Simulation summary

The (100) surface of Rh5Ge2Si [Pbam] (10.7 Å film) was studied in r²SCAN, where its electronic density of states near the Fermi level (within about 0.2 eV) equals 0.646 states/eV per atom.
The (010) facet of N₆RuTi₃Zr₂ [C2/m] (4.6 Å film) was studied in vdW-DF-C09, where its WF equals 3.08 eV.
Sr substituting for K in Rb4K2Fe2O5 [Cm] (1 in 4) was studied in PBEsol (remark: doubtful), where its net magnetic moment of the simulation cell (spin only) equals 0.024 μB and its largest on-site spin moment equals 2.889 μB.
A neutral V_Cu center (site 2 of 3) in Al₅Cu₇Zr [Cm] (26-atom cell, from the pure elements) was studied in r²SCAN+SOC (remark: doubtful: it includes the strain energy of another functional's geometry), where its defect formation energy equals 1.60 eV.
Within BEEF-vdW, AlGaInMn₃ [Pm] is found to have an electronic density of states near the Fermi level (within about 0.4 eV) of 0.647 states/eV per atom, a spin polarisation of the electronic states near the Fermi level of -31.80 % and a largest on-site spin moment of 2.901 μB.
Within HSE06, scheelite LuO₄P is found to have a heat of formation of -3.06 eV/atom. In experiments on LuO4P (I41/amd), the formation enthalpy is -1956 kJ/mol, or -3.378 eV/atom (powder, 298.15 K, oxide-melt solution calorimetry).
Within r²SCAN-L, a neutral Naᵢ center in Cs₂F₆NaW [Fm-3m] (30-atom cell) (remark: doubtful: the average over energy may be far from the value at the Fermi level itself, and can even change the other way) is found to have an electronic density of states near the Fermi level (within about 0.4 eV) of 0.762 states/eV per atom.
The (010) facet of GaRu₂V₂ [Cmcm] (10.6 Å film) was studied in optB86b-vdW, where its electronic density of states near the Fermi level (within about 0.2 eV) equals 1.072 states/eV per atom.
A neutral Vac_O center (3-fold site) in AlO₅SrV [C2/c] (32-atom cell) was studied in DD-RSH-CAM, where its calculated largest E_g near the Fermi energy equals 5.900 eV, its calculated energy gap between occupied and unoccupied states equals 5.900 eV, its net magnetic moment of the simulation cell (spin only) equals 2 μB and its largest on-site spin moment equals 0.811 μB.
Within r²SCAN, a neutral Pt vacancy (site 1 of 4) in Ca2HfPt7P3 [I-4m2] (26-atom cell) is found to have an electronic density of states near the Fermi level (within about 0.4 eV) of 0.312 states/eV per atom.
Within r²SCAN, an As_Se center in S₃SeSnTi [Imm2] (1 in 6) is found to have a cell parameter a of 6.852 Å, a unit-cell edge length b of 7.665 Å, a c lattice constant of 10.61 Å, a mean dopant–neighbour distance over the 4 closest atoms of 2.704 Å and a ΔV_atom/V_atom of 1.097 %.
Within r²SCAN, ordered AgTe₀.₂₅Se₀.₂₅S₁.₅ [P1] is found to have a heat of formation of -0.06 eV/atom.
Within rev-vdW-DF2, the (001) facet of Ag₃Pd₄ [I4/mmm] (14.0 Å film) (remark: doubtful: it includes the strain energy of another functional's geometry) is found to have a surface energy of 1.14 J/m^2.
A film, in (11-20) orientation, of IrKS₂ (about 11 Å thick (on the ordered crystal's own axes), with Ag for the outermost K) was studied in r²SCAN, where its calculated smallest valence-to-conduction band gap at the same k-point equals 0.754 eV.
The (11-20) facet of AgBaSi [P6₃/mmc] (4.4 Å film) was studied in HSE06, where its calculated VBM–CBM gap equals 0.00 eV.
Within HSE06, BRu [P-6m2] is found to have a calculated VBM–CBM gap of 0.00 eV.
BaGa₂Pt [R-3m] was studied in r²SCAN, where its atomic volume equals 24.1 Å³ per atom.
As₆Sc₅Ti [C2/m] was studied in MACE-MPA-0 (machine-learned potential), where its modulus of rigidity (Hill average) equals 58.84 GPa, its Young's modulus (Voigt–Reuss–Hill average) equals 143.6 GPa, its Poisson's ratio (Voigt–Reuss–Hill average) equals 0.221, its polycrystalline longitudinal elastic wave velocity v_l equals 5.728 km/s, its polycrystalline transverse sound velocity equals 3.430 km/s and its Debye temperature from elastic constants equals 416.4 K.
Within HSE12, the (110) facet of BaPt₂Y [P4/mmm] (10.1 Å film) (remark: doubtful: it includes the strain energy of another functional's geometry) is found to have a surface energy of 0.69 J/m^2.
Within PBEsol, a neutral V_Sn center in Ba₄O₁₂PbSn₃ [Im-3m] (40-atom cell, from the pure elements) is found to have a defect formation energy of 10.73 eV.
A Li_Ni center in AuMnNiPd [I-4m2] (1 in 8) was studied in r²SCAN (remark: doubtful), where its electronic density of states near the Fermi level (within about 0.4 eV) equals 0.619 states/eV per atom, its spin polarisation of the electronic states near the Fermi level equals -6.20 %, its net magnetic moment of the simulation cell (spin only) equals 0.918 μB and its largest on-site spin moment equals 4.194 μB.
Within r²SCAN, the (10-10) facet of BiK₂Na [P6₃/mmc] (9.8 Å film) is found to have an average nearest-neighbor distance of 3.210 Å, a film thickness measured between the outermost atomic centers of 8.884 Å and a minimum distance between any two atoms of 2.933 Å.
The (11-20) surface of LiSnBr3 [R3c] (14.4 Å film) was studied in rev-vdW-DF2, where its conduction band minimum below the vacuum level equals 3.95 eV.
Within r²SCAN+D4, a neutral Oᵢ center in Li₂O₄SiSr [I-42m] (32-atom cell) is found to have a calculated largest E_g near the Fermi energy of 5.113 eV and a calculated energy gap between occupied and unoccupied states of 5.113 eV.